Simulation summary

Q: What does SevenNet-0 (machine-learned potential) give for CsCl-type MgPd in Pm-3m, no. 221?
A: The bulk modulus is 93 GPa.

Task: estimate the PET-OMat-S (machine-learned potential) result for GaVC2 in P3m1, no. 156.
Answer: bulk modulus 156 GPa

Q: What does MACE-MPA-0 (machine-learned potential) give for Mn5CdS in P4/mmm, no. 123?
A: The bulk modulus is 86 GPa.

Q: What does PET-OMat-S (machine-learned potential) give for θ-TaN?
A: The bulk modulus is 341 GPa.
Measurements on it find a bulk modulus of 351 GPa (powder, in situ high-pressure X-ray diffraction).